When CaF2-type NiSi₂ (uniaxial strain ε = -1.5% along [001]) is calculated with GFN1-xTB (tight binding) (remark: without LO-TO splitting), the highest phonon wavenumber at q = 0 (without LO–TO splitting) is 209 cm⁻¹.
When CdZn5S5Se in P3m1 is calculated with PET-OMat-S (machine-learned potential) (remark: without LO-TO splitting), the highest phonon wavenumber at q = 0 (without LO–TO splitting) is 329 cm⁻¹.
When Zn₅C₂Te in P6̄2m ((0001) plane strained biaxially by -3%) is calculated with r2SCAN meta-GGA (remark: without LO-TO splitting), the highest phonon wavenumber at q = 0 (without LO–TO splitting) is 777 cm⁻¹.
We ran GGA-PBE on AgNiAl₃ in P3m1 (remark: without LO-TO splitting) and found that its highest phonon wavenumber at q = 0 (without LO–TO splitting) is 357 cm⁻¹.
When SnSiO4 in F-43m is calculated with PBEsol+U (remark: without LO-TO splitting), the highest phonon wavenumber at q = 0 (without LO–TO splitting) is 1080 cm⁻¹.
We ran GGA-PBEsol on a nanosheet of HfSe₂ (uniaxially strained in-plane by +1.6%, normal to a shortest lattice vector) (remark: without LO-TO splitting) and found that its highest phonon wavenumber at q = 0 (without LO–TO splitting) is 224 cm⁻¹.
We ran GGA-PBEsol on In₃Ag₅Se₄ in Cm (remark: without LO-TO splitting) and found that its highest phonon wavenumber at q = 0 (without LO–TO splitting) is 235 cm⁻¹.
We ran SevenNet-l3i5 (machine-learned potential) on LaTi₂S₄I in P4/mmm (remark: without LO-TO splitting) and found that its highest phonon wavenumber at q = 0 (without LO–TO splitting) is 322 cm⁻¹.
We ran PET-OMAD-S (machine-learned potential) on Ta₂N₂PBr in Pc (remark: without LO-TO splitting) and found that its highest phonon wavenumber at q = 0 (without LO–TO splitting) is 752 cm⁻¹.
When NbMnFe₄ in P6₃mc is calculated with SevenNet-0 (machine-learned potential) (remark: without LO-TO splitting), the highest phonon wavenumber at q = 0 (without LO–TO splitting) is 343 cm⁻¹.
In the lab, AlN (F-43m) shows a highest zone-centre phonon of 646 cm⁻¹ (film, infrared spectroscopic ellipsometry). When wurtzite AlN (under biaxial strain of +2.4% in the (112̄0) plane, other dimensions fixed) is calculated with PBE+D3 (remark: without LO-TO splitting), the highest phonon wavenumber at q = 0 (without LO–TO splitting) is 682 cm⁻¹.
When PbTiO2Se in P4/mmm is calculated with SevenNet-0 (machine-learned potential) (remark: without LO-TO splitting), the highest phonon wavenumber at q = 0 (without LO–TO splitting) is 334 cm⁻¹.
We ran GGA-PBEsol on VWN₂ in Pmm2 (remark: without LO-TO splitting) and found that its highest phonon wavenumber at q = 0 (without LO–TO splitting) is 650 cm⁻¹.
We ran GGA-PBEsol on ordered Ta₀.₅Nb₀.₅C in R3̄m (1.5 GPa) (remark: without LO-TO splitting) and found that its highest phonon wavenumber at q = 0 (without LO–TO splitting) is 679 cm⁻¹.
When unstrained GaN (P63mc) is measured, the highest zone-centre phonon is 692 cm⁻¹ (300 K, inelastic x-ray scattering). When wurtzite GaN in P63mc (-1% biaxial strain in the (0001) plane) is calculated with r2SCAN meta-GGA (remark: without LO-TO splitting), the highest phonon wavenumber at q = 0 (without LO–TO splitting) is 706 cm⁻¹.
We ran r2SCAN+D4 on BiSbSTe₂ in R3m (remark: without LO-TO splitting) and found that its highest phonon wavenumber at q = 0 (without LO–TO splitting) is 213 cm⁻¹.